1. monoclinic C3Cr2N6 in C2/m: PBE atomic volume 11 Å3/atom
2. EuWB4 in Cmmm: r2SCAN E_form -0.4 eV per atom
3. monoclinic MgO7S2 in P2_1: PBE magnetic moment 0.0 μ_B/atom
4. cubic Al3Rh in Pm-3n: PBE atomic volume 15 Å3/atom
5. RbGe2Br5 in Ama2: r2SCAN+rVV10 theoretical density 4.12 g/cm3, decomposition energy (negative if stable) 33 meV per atom, cohesive energy (E_coh) 2.97 eV per atom
6. trigonal BaO6Sb2 in P-31m: HSE06 E_form -1.9 eV per atom
7. Na4CuMn5O10 in P-1: r2SCAN+U E_form -1.9 eV per atom
8. grattarolaite (Fe3O7P): PBE atomic volume 12 Å3/atom; vs experimental value: volume = 11.54 Å³/atom (diffraction)
9. orthorhombic AlCuTa in Cmcm: PBE E_form -0.3 eV per atom
10. MnFeO2(OH)2 in Cc: r2SCAN+U magnetic moment 0.0 μ_B/atom
11. Lu4(CN2)3Cl6 in C2: PBE E_form -1.4 eV per atom
12. monoclinic AsB2BiO6 in Pc: r2SCAN magnetic moment 0.0 μ_B/atom
13. monoclinic O12Pr5Ru2 in C2/m: r2SCAN atomic volume 15 Å3/atom
14. monoclinic AlBr5Sc2Te2 in C2/m: r2SCAN+D4 (remark: the crystal is unstable) energy required to release solid Br 0.20 eV per atom
15. Ba2Mn2SbAs3 in Imm2: r2SCAN+rVV10 E_form -1.0 eV per atom
16. orthorhombic BiKLi2 in Pmmn: HSE06 magnetic moment 0.0 μ_B/atom
17. monoclinic S13Sn3 in Cm: r2SCAN atomic volume 26 Å3/atom
18. hexagonal ordered Ba0.5Sr0.5O in P6_3/mmc: r2SCAN ε_∞ (r2SCAN) 3.91
19. rhombohedral Mo2N5Si2 in R3m: r2SCAN theoretical density 5.60 g/cm3, decomposition energy (negative if stable) 30 meV per atom, cohesive energy (E_coh) 5.89 eV per atom, density of states at the Fermi level 0.12 per eV per atom
20. lucabindiite (As4ClKO6): r2SCAN+rVV10 E_form -1.5 eV per atom
21. K2MnOF4 in P4/mmm: PET-OMat, harmonic (on a structure that the potential relaxed and DFT didn't) frequency of the softest zone-centre optic mode with a machine-learning interatomic potential (negative when imaginary) -79 cm^-1, maximum phonon frequency at Γ from a machine-learned interatomic potential (no NAC) 522 cm^-1, MLIP-predicted frequency of the softest cell-doubling mode (negative for an unstable mode) -138 cm^-1, MLIP minimum phonon frequency ω_min (negative if imaginary, otherwise 0) -138 cm^-1, upper limit of the phonon spectrum predicted by an ML potential 692 cm^-1
22. Ag2SrSiS4 in I-42m: HSE06 atomic volume 22 Å3/atom
23. tetragonal F4In2Mg in I4/mmm: r2SCAN magnetic moment 0.0 μ_B/atom
24. monoclinic HfS3Tl2 in P2_1/m: r2SCAN atomic volume 26 Å3/atom
25. cubic Br6CdCs2Pd in Fm-3m: r2SCAN+rVV10 theoretical density 5.12 g/cm3, cohesive energy (E_coh) 2.88 eV per atom, density of states at the Fermi level 0.069 per eV per atom
26. monoclinic CoO in C2/m: r2SCAN+U+rVV10 calculated min. direct gap 1.89 eV
27. tetragonal CrZn in P4/mmm: PBE maximum local moment m_max 2.85 Bohr magnetons, magnetic polarization J 0.00 T, absolute value of the spin polarization at E_F 0.0 %, energy of the lowest non-ferromagnetic order relative to the ferromagnetic state -240 meV per magnetic atom
28. triclinic Cs3O18Sb5Zn4 in P-1: r2SCAN+rVV10 E_form -1.7 eV per atom
29. tetragonal Hf3Ir2Pt13Sn2 in P4/mmm: PBE E_form -0.7 eV per atom
30. cubic ordered Cu3Ta0.5Nb0.5Se4 in F-43m: r2SCAN atomic volume 23 Å3/atom
31. Na4SiSe4 in P-421c: PBE shear modulus μ 8.3 GPa, Young's modulus E 21 GPa
32. CrPCl8 in C2/c: r2SCAN+rVV10 atomic volume 25 Å3/atom